Calculated properties

GGA-PBEsol predicts that N4 Ru1 Ti2 Zr1 (#187) (at 3 GPa) has an atomic volume of 10 Å³/atom.

PBEsol+U predicts that Mn2 Sm1 Sn2 (#139) (remark: not the ground state) has a calculated electronic band gap of 0.0 eV.

HSE06 gives CO2 (Fm-3m) a density of states N(E) averaged over approximately EF ± 0.2 eV of 0.422 states/eV per atom and a ⟨vF⟩ of 4.707 10⁵ m/s.

r²SCAN gives Fe1 O6 Sc2 V1 (#146) an atomic volume of 11 Å³/atom.

In experiments on Gd3Ga5O12 (Ia-3d), the band gap is 5.66 eV (single crystal, spectroscopic ellipsometry and transmittance). HSE12s predicts that gadolinium gallium garnet (Gd3Ga5O12) has a calculated electronic band gap of 5.5 eV.

PBEsol+SOC predicts that Al1 Fe6 Ge1 (#187) (spins alternating (0001) planes) has a magnetization M of 0.0 Bohr magnetons per atom.

MACE-MPA-0+D3(BJ) (machine-learned potential) predicts that Ca1 La2 O6 Zr1 (#146) (remark: without LO-TO splitting) has an ω_max(Γ) of 624 1/cm.

r2SCAN+SOC gives Ti2InAl (P4/mmm) (-1.6% biaxial strain in the (100) plane) a density of states N(E) averaged over approximately EF ± 0.2 eV of 0.754 states/eV per atom, a ⟨vF⟩ of 3.307 10⁵ m/s, an energy relative to the unstrained structure of 6.889 meV per atom and a mean biaxial stress (tension positive) of -3.902 GPa.

PBEsol+D3(BJ) predicts that C4H4O2 (#4) (at 1.5 GPa) has a me* of 1.71 mₑ.

rev-vdW-DF2 gives C20H16Br4InS8Se8 (#2) (at 2 GPa) a calculated electronic band gap of 0.0 eV.

HSE06 gives Pd3 Sb2 Sn3 (#166) a calculated electronic band gap of 0.0 eV.

PET-MAD-S 1.6 (machine-learned potential) gives Sb1 Sc1 Y1 (#129) a bulk modulus K of 67 GPa.